Formula	Symmetry	Case	Theory	Remark	Result	measured
BGaNP	P3m1	0.5 GPa	rev-vdW-DF2	-	lattice constant a 2.591 Å; unit-cell edge length c 9.050 Å; density ρ 3.961 g/cm³; average nearest-neighbour interatomic distance 2.044 Å; min. P–1NN distance 2.591 Å; longest P bond length in the first coordination shell 2.763 Å	-
GeO₇SiY₂	Pm	-	DFT (PBE)	-	lattice constant a 5.209 Å; cell parameter along the b axis 8.155 Å; unit-cell edge length c 7.521 Å; density ρ 4.317 g/cm³; average nearest-neighbour interatomic distance 1.785 Å; conventional-cell β 109.8 deg	-
SbBN2	R32	at 12 GPa	rev-vdW-DF2	-	lattice constant a 4.938 Å; unit-cell edge length c 21.90 Å; density ρ 5.189 g/cm³; average nearest-neighbour interatomic distance 1.604 Å; average nearest-neighbor distance at the 3-coordinate Sb site 2.088 Å	-
AsGa₃Sb₂	P3m1	-	DFT (PBE)	-	lattice constant a 4.294 Å; unit-cell edge length c 10.51 Å; density ρ 5.221 g/cm³; average nearest-neighbour interatomic distance 2.589 Å	-
Ge₂STe	Cm	-1.5% equibiaxial strain in (100)	DFT-LDA	-	lattice constant a 7.148 Å; cell parameter along the b axis 3.898 Å; unit-cell edge length c 6.657 Å; density ρ 5.768 g/cm³; average nearest-neighbour interatomic distance 2.565 Å; min. Ge–1NN distance 2.479 Å	-
MoO₆W	P4mm	-	DFT (PBE)	-	lattice constant a 5.331 Å; unit-cell edge length c 4.066 Å; density ρ 5.400 g/cm³; average nearest-neighbour interatomic distance 1.821 Å; longest W bond length in the first coordination shell 1.913 Å	-
delafossite CuTaN2	R-3m	-1.2% biaxial strain in the (0001) plane	r2SCAN meta-GGA	-	lattice constant a 3.105 Å; unit-cell edge length c 17.54 Å; density ρ 9.271 g/cm³; average nearest-neighbour interatomic distance 1.911 Å; min. N–1NN distance 1.851 Å; longest N bond length in the first coordination shell 1.851 Å	unstrained CuTaN2 (R-3m): a = 3.136, c = 17.438 Å (293 K, diffraction)
Ba2LaTaO6	C2/m	-2% biaxial strain in the (001) plane	DFT (PBEsol)	-	lattice constant a 10.28 Å; cell parameter along the b axis 5.941 Å; unit-cell edge length c 6.187 Å; density ρ 7.316 g/cm³; average nearest-neighbour interatomic distance 2.179 Å; min. Ta–1NN distance 1.995 Å	-
CuNi	P6̄m2	-	DFT (PBEsol)	doubtful	lattice constant a 2.474 Å; unit-cell edge length c 20.50 Å; density ρ 9.336 g/cm³; average nearest-neighbour interatomic distance 2.465 Å; min. Cu–1NN distance 2.474 Å; longest Cu bond length in the first coordination shell 2.542 Å	-
HfO₄Zr	I4₁/a	-	r2SCAN meta-GGA	-	lattice constant a 5.066 Å; unit-cell edge length c 10.40 Å; density ρ 8.302 g/cm³; average nearest-neighbour interatomic distance 2.052 Å; min. O–1NN distance 2.046 Å; longest O bond length in the first coordination shell 2.082 Å	-
marcasite-type OsP₂	-	+1.6% [010] uniaxial strain	DFT (PBE)	-	lattice constant a 5.105 Å; cell parameter along the b axis 6.032 Å; unit-cell edge length c 2.947 Å; density ρ 9.230 g/cm³; average nearest-neighbour interatomic distance 2.305 Å; min. Os–1NN distance 2.387 Å	OsP2 (Pnnm): a = 5.084, b = 5.874, c = 2.904 Å (single crystal, 120 K, single-crystal X-ray diffraction, on the paper's own axes); unstrained OsP2 (Pnnm): density = 9.531 g/cm³ (300 K)
AgCu₂Ni₃Sn₂	Pmm2	+1.2% equibiaxial strain in (001)	DFT (PBE)	-	lattice constant a 4.407 Å; cell parameter along the b axis 5.789 Å; unit-cell edge length c 4.593 Å; density ρ 9.189 g/cm³; average nearest-neighbour interatomic distance 2.648 Å; min. Cu–1NN distance 2.658 Å	-